Simulation summary

| crystal | space group | system | theory | remark | result | lab value |
|---|---|---|---|---|---|---|
| Ag3Cd2BiO6 | C2/m | -1% (010) biaxial strain | r²SCAN | - | lattice constant a 5.776 Å; lattice constant b 10.25 Å; lattice constant c 6.620 Å; density 7.593 g/cm³; mean distance to the nearest neighbour 2.100 Å; shortest distance from Bi to its first shell of neighbours 2.111 Å | - |
| TiTaGe2 | Pmmm | - | r²SCAN | - | density of states within about 0.2 eV of the Fermi level 0.501 states/eV per atom; mean Fermi velocity 5.494 10⁵ m/s | - |
| NiSnTe2 | R-3m | - | mBEEF | doubtful: it includes the strain energy of another functional's geometry | formation energy -0.1 eV/atom | - |
| Ga5N2PAs2 | R3m | - | r²SCAN | - | formation energy -0.2 eV/atom | - |
| CaCdAsH | P63mc | +1.5% uniaxial strain along [11-20] | r²SCAN+D3(BJ) | without LO-TO splitting | highest zone-center phonon frequency 1380 cm-1 | - |
| Cu2MgGeSe4 | I-42m | - | PET-MAD-S 1.6 (machine-learned potential) | - | lowest optical phonon at the zone centre (negative if imaginary) 57.72 cm⁻¹; mean lattice thermal conductivity at 300 K 4.203 W/(m K); lattice thermal conductivity across the c axis at 300 K 4.392 W/(m K); lattice thermal conductivity along the c axis at 300 K 3.824 W/(m K); mean lattice thermal conductivity at 300 K with a single isotope of each element 4.252 W/(m K) | - |
| LuZrTaO6 | P42nm | - | ωB97X | - | theoretical smallest direct gap 10.40 eV | - |
| GeSi | Iba2 | - | GGA-PBEsol | - | volume 19 Å³/atom | - |
| SrCaTi2O6 | R3 | - | HSE06+BSE | - | binding energy of the lowest direct exciton 1.073 eV; energy of the lowest bright exciton 4.357 eV; refractive index at 589 nm with excitons 2.198 | - |
| Al7NP6 | I-4m2 | at the lattice parameters of Ga7NP6 | HSE | - | theoretical smallest direct gap 2.167 eV | - |
| BaCaAuP | F-43m | - | TM | - | volume 26 Å³/atom | - |
| Sc2Se3 | P21/m | - | LDA | - | bulk modulus 48 GPa | - |
| TiVGe4 | F222 | - | LDA | - | formation energy -0.4 eV/atom | - |
| lithium oxide | P4_2/mnm | - | WC | - | volume 9 Å³/atom | Li2O (Fm-3m): volume 8.22 Å³/atom (diffraction) |
| Sc2NS | P6_3/mmc | - | LAK | doubtful: it includes the strain energy of another functional's geometry | formation energy -2.0 eV/atom | - |
| TiVSi | P4/nmm | +1% [100] uniaxial strain | MACE-MPA-0 (machine-learned potential) | - | energy relative to the unstrained cell 0.017 meV/atom; uniaxial stress, positive in tension 0.075 GPa | - |